First-principles data

1. Mn3AgN [P-4m2], -1% biaxial strain in the (001) plane: PBEsol density of states within about 0.4 eV of the Fermi energy 0.851 states/eV per atom, max. atomic spin moment m_s 2.805 μB, ΔE vs. the undeformed cell 2.271 meV per atom, ⟨σ_∥⟩ (tension positive) -3.095 GPa; vs experiment: unstrained Mn3AgN (Pm-3m): ordered moment 3.1 μB (for Mn)
2. ordered Zr0.125Ti0.875Si [Amm2, No. 38]: PBE density of states within about 0.4 eV of the Fermi energy 0.587 states/eV per atom
3. Al5ScN6 [C2/m, No. 12], -1% strain applied along the [010] axis: PBEsol (remark: without LO-TO splitting) highest Γ-point phonon frequency 759 cm-1
4. MoSeTe [P63mc, No. 186]: rev-vdW-DF2 hole eff. mass (directional harmonic avg.) 1.158 mₑ, Hill shear modulus 33.80 GPa, isotropic Young's modulus in the Voigt–Reuss–Hill (VRH) scheme 81.45 GPa, elastic constant C11 149.9 GPa, elastic constant C12 35.37 GPa
5. VNa2Cs2O4 [C2/m, No. 12]: r2SCAN net magnetic moment μ 0.1 Bohr magnetons per atom
6. Al5NP4 [Imm2, No. 44], -0.8% strain applied along the [010] axis: SCAN calculated minimum vertical band gap 0.945 eV
7. ordered MoGe0.5Si1.5 [Amm2, No. 38]: SevenNet-0 (machine-learned potential) (remark: without LO-TO splitting) highest Γ-point phonon frequency 339 cm-1
8. B2NAs [Pm, No. 6], +1.5% [001]/[010] shear strain: r2SCAN density of states within about 0.4 eV of the Fermi energy 0.111 states/eV per atom, ΔE vs. the undeformed cell 1.100 meV per atom, shear stress component 2.302 GPa
9. Rh3La [R-3m, No. 166]: PBE calculated band-gap energy 0.0 eV; vs experiment: Rh3La (CeNi3 type, P63/mmc): band gap 0 eV (a metal, no gap)
10. ordered RbCl0.8I0.2 [P4/mmm, No. 123], pressure: 1 GPa: PBE cell volume per atom 37 Å3/atom
11. SnO2 [P3221, No. 154]: PBE formation energy from the elements -1.2 eV/atom; vs experiment: SnO2 (tetragonal, P42/mnm): formation enthalpy -1.995 eV/atom (298.15 K)
12. ordered Al0.5Ga0.5P [P-4m2, No. 115], -1% equibiaxial strain in (001): PBEsol hole eff. mass (directional harmonic avg.) 0.286 mₑ, ΔE vs. the undeformed cell 1.807 meV per atom, ⟨σ_∥⟩ (tension positive) -1.378 GPa
13. GaIn2N3 [P3m1, No. 156]: PBEsol Hill shear modulus 61.27 GPa, isotropic Young's modulus in the Voigt–Reuss–Hill (VRH) scheme 161.3 GPa, elastic constant C11 240.2 GPa, elastic constant C12 99.41 GPa, elastic constant C13 86.21 GPa, elastic constant C33 291.9 GPa
14. hcp Al [P63/mmc], +1% biaxial strain in the (0001) plane: PBEsol minimum optical phonon frequency ω_min at the Γ point (imaginary modes negative) 143.7 cm-1
15. V2C [P-3m1, No. 164]: PBEsol cell volume per atom 11 Å3/atom; vs experiment: V2C (Pbcn): volume 10.99 Å³/atom (diffraction)
16. AgGdOSe [I41md, No. 109]: PBEsol cell volume per atom 19 Å3/atom